Calculated properties

crystal	space group	system	theory	K_0 [GPa]	experimental value
wurtzite boron monophosphide	-	-	DFT (PBE)	161	BP (zinc blende, F-43m): bulk modulus 173 GPa (elastic measurements)
Ru5NiGe3Si3	Imm2	-	SevenNet-l3i5 (machine-learned potential)	242	-
HfSn3S6Se2	Cm, #8	-	MACE-MPA-0 (machine-learned potential)	33	-
wurtzite aluminum monophosphide	-	-	DFT (PBEsol)	87	AlP (F-43m): bulk modulus 95 GPa
L12 Ni3Ge	Pm-3m	-	r2SCAN+rVV10	222	-
ordered Ta0.5Nb0.5C	C2/m, #12	-	MACE-MPA-0 (machine-learned potential)	356	-
L12 Ni3Mn	Pm-3m	-	SevenNet-0 (machine-learned potential)	181	-
MoZrTiN3	P3m1, #156	-	SevenNet-0 (machine-learned potential)	245	-
CdHgSe2	P-4m2	-	DFT (PBEsol)	52	-
YAl3N4	Pm-3m, #221	-	PET-OMAD-S (machine-learned potential)	210	-
indium monoarsenide	P63mc, #186	cell parameters taken from InSb	DFT (PBE)	15	unstrained InAs (F-43m): bulk modulus 57.94 GPa
InAlO3	Pm-3m, #221	-	DFT-LDA	208	-